First-principles data

| Formula | Symmetry | System | Functional | Remark | Result | experiment |
|---|---|---|---|---|---|---|
| Ge2SiN4 | R3m, #160 | Si-site In (6-fold site), sublattice concentration 1/4 | GGA-PBEsol | - | substitution energy 5.41 eV | - |
| CuPt-ordered Ga0.5Al0.5As(11-20) | R3m, #160 | 4.0-Å-thick slab | HSE06@PBE | - | theoretical band gap 2.38 eV | - |
| fluorite-type Al2Cu | Fm-3m, #225 | neutral vacant Al site, supercell of 24 atoms, under aluminum-rich conditions | GGA-PBEsol | doubtful | formation energy 2.11 eV | - |
| ordered Zr0.5Ti0.5Si(100) | Pmn21, #31 | 7.5-Å-thick slab | GGA-PBE | - | surface energy 1.82 J/m2 | - |
| BiSbMnFeO6 | R3, #146 | - | PET-OMat-S (machine-learned potential) | - | highest zone-centre vibration of the computed cell 558.8 cm⁻¹ | - |
| MgCd3Zn2Te6 | P3m1 | neutral Zn vacancy (site 2 of 2), 36-atom cell, from the pure elements | PBE+D3 | doubtful: it includes the strain energy of another functional's geometry | formation energy 2.15 eV | - |
| HfZrO4 | P21 | - | GGA-PBE | - | volume 11.9 Å³/atom | - |
| gray As | - | 2D sheet, layer count 2 | rev-vdW-DF2 | - | theoretical band gap 0.18 eV | bulk As (grey amorphous): band gap 1.2 eV (300 K) |
| ScGeBiTe4 | R3m, #160 | - | r²SCAN | - | mean electron effective mass 0.36 m_e | - |
| InGaSe2 | Cm | sheet, 4 layers | rVV10 | doubtful | ionization energy 5.33 eV | - |
| ordered Sn0.5Ge0.5Se | Pmc21, #26 | 2D sheet, layer count 3 | LDA | doubtful | electron affinity 4.58 eV | - |
| BiSbTe2Se | R3m, #160 | 2D sheet, 1-layer | PBE+D3(BJ) | - | cleavage energy 0.46 J/m2 | - |
| TiTaC2 | P4/mmm | (110) surface, 6.6 Å film | r²SCAN | - | mean distance to the nearest neighbour 2.147 Å; distance between the film's outermost nuclei 4.513 Å; shortest distance between two atoms 2.079 Å | - |
| Na2HgO2 | - | (110)-oriented slab, thickness ≈ 7 Å, Ca substituted for the outermost Hg | GGA-PBE | - | ionization energy 2.48 eV | - |
| In2Ga2Se3Te | P1, #1 | at a (100) biaxial strain of +1%, indices referred to the ordered structure's axes | PBE+D3(BJ) | - | lattice constant a 4.029 Å; lattice constant b 6.995 Å; lattice constant c 8.433 Å | - |
| BiInSe3 | R3m, #160 | 2D sheet, 1-layer | LDA | - | mean electron effective mass 0.14 m_e | - |
| ZrTi2N3 | I4/mmm, #139 | Zr-site Mo, sublattice concentration 1/5 | SCAN | - | density of states within about 0.4 eV of the Fermi level 0.396 states/eV per atom | - |
| ordered CdS0.5Se0.5(11-20) | R3m, #160 | 6.4-Å-thick slab | MACE-MPA-0 (machine-learned potential) | - | surface energy 0.31 J/m2 | - |
| TiMoC2(11-20) | R-3m, #166 | 6.1-Å-thick slab | WC | doubtful: it includes the strain energy of another functional's geometry | surface energy 3.31 J/m2 | - |
| Sn2SeS3 | - | sheet | HSE | - | electron affinity 5.11 eV | - |
| ordered Si0.5Ge0.5(010) | Cm, #8 | 7.9 Å thick hydrogen-passivated film | GGA-PBE | - | theoretical band gap 1.17 eV | Si0.5Ge0.5 (alloy, amorphous): optical gap 1.45 eV (film, hydrogenated a-Si,Ge:H, about 50 at.% Ge, glow discharge, Tauc plot) |
| In3GaPAs3 | Pm, #6 | neutral vacant As site (site 2 of 3), supercell size: 32 atoms, reference: pure elements | LDA | doubtful: it includes the strain energy of another functional's geometry | formation energy 3.02 eV | - |
| PdNiSi2 | Pmm2, #25 | Si-site C (next to 2 Ni, 4 Pd and 4 Si), 25% C doping | r²SCAN | - | density of states within about 0.4 eV of the Fermi level 0.307 states/eV per atom | - |
| MgSn2Br6 | P-31m, #162 | - | MACE-MPA-0 (machine-learned potential) | - | lowest optical phonon at the zone centre (negative if imaginary) 20.51 cm⁻¹ | - |
| GaAlO3 | R-3 | (0001) surface, 13.4 Å film | PBE0@PBE | - | theoretical band gap 6.06 eV | GaAlO3 (alloy, R-3c): band gap 6.45 eV (film, XPS energy-loss onset) |
| Si2N2O | Cmc21, #36 | - | LAK | - | theoretical widest gap near the Fermi level 5.639 eV; theoretical gap between filled and empty levels 5.639 eV | - |
| TiIrO4(100) | Cmmm, #65 | 6.4-Å-thick slab | MACE-MPA-0 (machine-learned potential) | - | surface energy 0.92 J/m2 | - |
| Na2ZnGeO4(010) | C2/m, #12 | 7.6-Å-thick slab | HSE06@PBE | - | theoretical smallest direct gap 3.046 eV | - |
| NbMoS2Se2 | P-6m2, #187 | neutral Mo on the Nb site, supercell size: 24 atoms, reference: pure elements | PET-OMat-S (machine-learned potential) | doubtful: it includes the strain energy of another functional's geometry | formation energy 0.45 eV | - |
| YSi2(11-20) | P6/mmm, #191 | 8.1-Å-thick slab | GGA-PBEsol | doubtful | density of states within about 0.2 eV of the Fermi level 0.289 states/eV per atom | - |
| ordered Ga0.8Al0.2Sb | Cm, #8 | neutral vacant Sb site (site 5 of 5), periodic cell with 30 atoms | r²SCAN | doubtful: the moment doesn't fit the electron count, so bands are partly filled on this k-mesh | net spin moment of the cell 0.556 μB; largest spin moment on one atom 0.051 μB | - |
| NaBaSrO6Cl | F-43m | - | GGA-PBEsol | - | density 5.122 g/cm³; mean distance to the nearest neighbour 1.969 Å; lattice constant a 7.895 Å; mean distance from Sr to its 12 nearest neighbours 2.806 Å; mean distance from Ba to its 12 nearest neighbours 2.806 Å | - |